w-BN [P63mc], -2.25% biaxial strain in the (0001) plane; GW (G0W0 from PBEsol); computed direct band gap 10.04 eV; vs measured: BN (hexagonal layered, P63/mmc): smallest direct gap 6.36 eV (film, 300 K, photocurrent excitation spectroscopy)
Li2BiSbO6 [R3]; PW91; computed direct band gap 1.984 eV
caesium oxide [No. 166]; GW (G0W0 from PBE); computed direct band gap 1.421 eV; vs measured: smallest direct gap 2.2 eV (powder, 4.2 K, optical absorption)
ordered Rb$_{0.5}$Li$_{0.5}$TaO$_3$ [No. 155]; DFT (r2SCAN); computed direct band gap 2.803 eV
K5Sr2Bi3 [I4/mmm]; hybrid DFT (HSE06); computed direct band gap 0.466 eV
ordered Ba$_{0.5}$Sr$_{0.5}$ZrO$_3$ [No. 38], +2.4% biaxial strain parallel to (100); DFT (PBE); computed direct band gap 3.709 eV
scandium mononitride [No. 187]; LAK; computed direct band gap 0.376 eV; vs measured: ScN (rock-salt, Fm-3m): smallest direct gap 2.1 eV
CuPt-ordered In2PAs [R3m], +1% biaxial strain in the (0001) plane; DFT (PBE) (remark: doubtful: the gap is so narrow that the bands may be crossed or inverted); computed direct band gap 0.081 eV
zinc blende magnesium sulphide, uniaxial strain ε = -0.75% along [111]; HSE06@PBE; computed direct band gap 4.439 eV
ordered Zn$_2$Sn$_{0.5}$Si$_{0.5}$O$_4$ [No. 216], [110]–[001] shear strain: +1.2%; DFT (PBEsol); computed direct band gap 1.377 eV
ordered Ge$_{0.5}$Sn$_{0.5}$S$_{1.5}$Se$_{0.5}$ [No. 156]; hybrid DFT (HSE06); computed direct band gap 1.361 eV
tantala [No. 59]; DFT (r2SCAN); computed direct band gap 3.508 eV; vs measured: Ta2O5 (Amm2): band gap 4.0 eV (powder, diffuse reflectance)
selenium [No. 152], +1.2% biaxial strain parallel to (0001); HSE06@PBE; computed direct band gap 1.193 eV; vs measured: unstrained Se (P3221): smallest direct gap 1.95 eV (at an unstated temperature)
Mg2Ge3O8 [P63mc]; PBE0; computed direct band gap 5.126 eV
cubic CsO$_4$Cl [No. 216], +2.4% biaxial strain parallel to (111); HSE06@PBE; computed direct band gap 7.135 eV
ScAlGa2O6 [R3]; DFT (r2SCAN); computed direct band gap 4.524 eV
MgSnN2 [R-3m]; PBE0@PBE; computed direct band gap 3.885 eV; vs measured: MgSnN2 (alloy, Fm-3m): band gap 2.3 eV
perovskite lanthanum lutetium oxide; HSE06@PBE; computed direct band gap 7.269 eV; vs measured: optical gap 5.6 eV (at an unstated temperature, on a single crystal)
ordered Mo$_{0.25}$W$_{0.75}$S$_2$ [No. 44], uniaxial strain ε = +2.4% along [001]; vdW-DF-cx; computed direct band gap 1.603 eV; vs measured: Mo0.25W0.75S2 (alloy, P63/mmc): optical gap 1.9 eV (1 layer, reflectance contrast at room temperature)
tantalum dioxybromide [No. 123]; PBE0@PBE; computed direct band gap 4.194 eV
W4SeTe7 [P3m1]; DFT-LDA; computed direct band gap 0.794 eV
HfZrGe2O8 [I-4], +2% biaxial strain in the (001) plane; DFT (PBEsol); computed direct band gap 3.616 eV
Y$_3$Sc$_2$InN$_6$ [No. 8], -1.5% biaxial strain parallel to (010); DFT (PBEsol); computed direct band gap 0.852 eV
wurtzite gallium(III) phosphide [No. 186]; r2SCAN0; computed direct band gap 3.036 eV; vs measured: GaP (P63mc): band gap 2.19 eV (nanostructure, film, 10 K, photoluminescence excitation)